Computed values

With vdW-DF3-opt2, we obtain for Ni2ZrAl in Fm-3m, no. 225 a μ_spin(Ni) of 0.00 Bohr magnetons.
Calculations on Na2SiO3 in Cmc21 with vdW-DF-cx yield a lattice parameter along the a axis of 10.609 Å, a unit cell dimension b of 6.125 Å and a unit-cell edge length c of 4.844 Å. In experiments on it, a = 10.43, b = 6.02, c = 4.81 Å (diffraction, on the paper's own axes).
Calculations on corundum-type vanadium sesquioxide in R-3c, no. 167 with r²SCAN+D3 yield a μ_spin(V) of 1.36 Bohr magnetons. Measurements on it find an ordered moment of 1.2 μB (for V).
With optB88-vdW, we obtain for Mn3B4 in Immm, no. 71 a μ_spin(Mn) of 1.68 Bohr magnetons. As measured, it has an ordered moment of 2.92 μB (orthorhombic, for Mn, 4.2 K, Mn I site).
Calculations on orthorhombic OsB2 in Pmmn with MS2 yield an elastic stiffness coefficient c33 of 816 GPa, an elastic stiffness coefficient c44 of 212 GPa and an elastic stiffness coefficient c66 of 207 GPa.
Calculations on diopside (calcium magnesium metasilicate) in C2/c, no. 15 with r²SCAN0 yield a lattice parameter along the a axis of 9.708 Å, a unit cell dimension b of 8.868 Å, a unit-cell edge length c of 5.229 Å and a β of 105.95 °. In the lab, it shows a = 9.743, b = 8.923, c = 5.251 Å (on the paper's own axes).
Calculations on rhombohedral silver tantalate in R3c, no. 161 with SCAN yield a V/N of 12.0 Å³ per atom. In the lab, it shows a volume of 12.10 Å³/atom (diffraction).
With PBEsol, we obtain for wurtzite-stannite copper cadmium germanium sulfide in Pmn21, no. 31 a formation energy per atom of -0.43 eV per atom.
With vdW-DF3-opt2, we obtain for Fe2MnSi in Fm-3m, no. 225 a V/N of 10.7 Å³ per atom. Experimentally, it has a volume of 10.92 Å³/atom (diffraction).
With LDA, we obtain for Cd12Ge17B8O58 in P-4, no. 81 a V/N of 10.7 Å³ per atom. In experiments on it, the volume is 11.02 Å³/atom (293 K, diffraction).
Calculations on mullite-type Bi2Ga4O9 with PBE+D3 yield an elastic stiffness coefficient c33 of 198 GPa, an elastic stiffness coefficient c44 of 61.0 GPa and an elastic stiffness coefficient c66 of 69.1 GPa.
With mTASK, we obtain for CuMnO2 in C2/m (on the r2SCAN+U structure) a calculated energy band gap of 0.58 eV.
Calculations on Na2Ti2As2O in I4/mmm with PBE yield a V/N of 18.2 Å³ per atom.
With PBE+D3, we obtain for 2H-molybdenum diselenide a bulk modulus K of 55 GPa. Experimentally, it has a bulk modulus of 45.7 GPa.
With optB86b-vdW, we obtain for lead fluoride (PbF2) in Fm-3m, no. 225 a bulk modulus K of 73 GPa. Experiment gives PbF2 (Fm-3m) a bulk modulus of 60.7 GPa (β).
With vdW-DF2, we obtain for zinc-blende gallium phosphide in F-43m, no. 216 a lattice parameter along the a axis of 5.633 Å. Experimentally, GaP (F-43m) has a = 5.45 Å (cubic, 298 K).
With LAK, we obtain for B1 gadolinium nitride a V/N of 15.9 Å³ per atom. In the lab, it shows a volume of 15.62 Å³/atom (diffraction).
With HSE06, we obtain for jacobsite (manganese ferrite) (geometry optimized at the r²SCAN+U level) (remark: on the structure from r²SCAN+U, of the electrons alone, at long wavelengths) an optical index n of 2.31 and a double refraction of 0.000. As measured, MnFe2O4 (Fd-3m) has a refractive index of 2.3 (jacobsite, at 589 nm).
Calculations on rhombohedral lanthanum aluminate in R-3c, no. 167 with PBEsol, at 300 K with vibrations, on the crystal relaxed again in that yield a V/N of 10.9 Å³ per atom. Experimentally, it has a volume of 10.85 Å³/atom (diffraction).
Calculations on URu2Si2 in I4/mmm, no. 139 with revPBE+D3 yield a V/N of 15.8 Å³ per atom. Experimentally, it has a volume of 16.32 Å³/atom (diffraction).
With AM05, we obtain for gadolinium hexaboride (GdB6) in Pm-3m, no. 221 an orientation-averaged shear modulus G of 95.9 GPa, a Young's modulus (isotropic average) of 243 GPa, a ν_iso of 0.266, an elastic stiffness coefficient c11 of 477 GPa, an elastic stiffness coefficient c12 of 21.3 GPa and an elastic stiffness coefficient c13 of 21.3 GPa. Experimentally, it has a Young's modulus of 209 GPa (polycrystal, 96.7% dense), a C11 of 467 GPa (single crystal, 200 K, ultrasonic) and a C12 of 51 GPa (single crystal, 200 K, ultrasonic).
Calculations on Ag8GeS6 in Pna21, no. 33 with RPBE (remark: it relaxed far from the starting structure) yield a formation energy per atom of -0.12 eV per atom. Experiment gives it a formation enthalpy of -288 kJ/mol, or -0.199 eV per atom (at 298 K, by electromotive force measurements).
With PBE+U, we obtain for braunite Mn7SiO12 a calculated min. direct gap of 0.47 eV.
With BEEF-vdW, we obtain for C15 CaAl2 a bulk modulus K of 57 GPa. When it is measured, the bulk modulus is 47 GPa.